Computed values

[HSE06+D3(BJ)] α-N4Si3, carbon substitutional on nitrogen (site 2 of 4), 1 in 16 (remark: doubtful: a missing or small moment may come from starting with too little spin, or none): theoretical largest gap near E_F = 3.818 eV, theoretical energy gap between occupied and unoccupied states = 0.000 eV, net magnetic moment of the simulation cell (spin only) = 0.000 μ_B, largest single-site spin moment (m_max) = 0.000 μ_B; vs experiment: undoped N4Si3 (P31c): optical gap 5.6 eV (powder, diffuse reflectance edge)
[PBE0] As3Cs6Sc2Se3Y in P-62m (remark: doubtful: it includes the strain energy of another functional's geometry): mixing enthalpy with respect to P-6m2 Cs2YAsSe and P-6m2 Cs2ScAsSe = -2.802 meV/atom
[r²SCAN+D3(BJ)] S in Pm-3m: DOS within ~0.4 eV of E_F = 0.432 states/eV per atom
[PBE] F6LiNa5 in P-3m1, neutral lithium self-interstitial, 36-atom cell, from the pure elements: formation enthalpy = 1.92 eV
[vdW-DF-cx] Co in Fm-3m, (001) surface, 5.2 Å film: DOS within ~0.2 eV of E_F = 1.572 states/eV per atom, spin polarization near the Fermi level = -79.99 %, largest single-site spin moment (m_max) = 1.835 μ_B
[SevenNet-0+D3(BJ) (machine-learned potential)] GaIn3Se4 in Cm: min. optical phonon freq. at Γ (imag. as negative) = 31.98 cm-1
[PBEsol] Al3As2Ga2InP4 in P1: directionally averaged hole effective mass (harmonic mean) = 0.224 mₑ, mixing enthalpy with respect to Cm InGa2Al3P6 and Cm InGa2Al3As6 = 4.464 meV/atom
[r²SCAN] Al4As5Ga in Cm, (010) surface plane, 8.0 Å film: surface energy = 0.82 J m-2
[SCAN] NbSe2 in P63/mmc, sheet, 3 layers: theoretical E_gap = 0.00 eV; vs experiment: bulk NbSe2 (P63/mmc): band gap 0 eV (a metal, no gap)
[PBE] Hf2O8TiZr in P-42m: static dielectric constant = 32.2
[PBE] YF3 in Pnma: length of lattice vector a = 6.168 Å, unit-cell edge length b = 6.906 Å, cell parameter along the c axis = 4.813 Å, density = 4.727 g/cc, average nearest-neighbor distance ⟨d_NN⟩ = 2.240 Å, minimum distance between any two atoms = 2.180 Å; vs experiment: a = 6.367, b = 6.858, c = 4.393 Å (orthorhombic beta-YF3 type, 293 K, Pnma setting, X-ray diffraction, on the paper's own axes), density 5.07 g/cm³
[PBE+D3(BJ)] AsGaInN in R3m, (11-20) surface plane, 7.4 Å film: EA = 4.37 eV
[LDA] CoNiGeSi in Pmc21: volume = 12.0 A^3/atom
[MEAM (force field)] PdCo2 in P63/mmc, (10-10) surface, 7.2 Å film: surface energy = 1.98 J m-2
[PBE] MoSi2Ti, slab cut parallel to the (100) plane, about 8 Å thick (on the ordered crystal's own axes), with Hf for the outermost Ti: average nearest-neighbor distance ⟨d_NN⟩ = 2.465 Å, separation of the outermost nuclei along the surface normal = 6.060 Å, substituent–host NN distance in the slab = 2.604 Å
[MACE-MPA-0 (machine-learned potential)] Sb2Ti in I4/mcm, (101) surface plane, 8.8 Å film: surface energy = 0.80 J m-2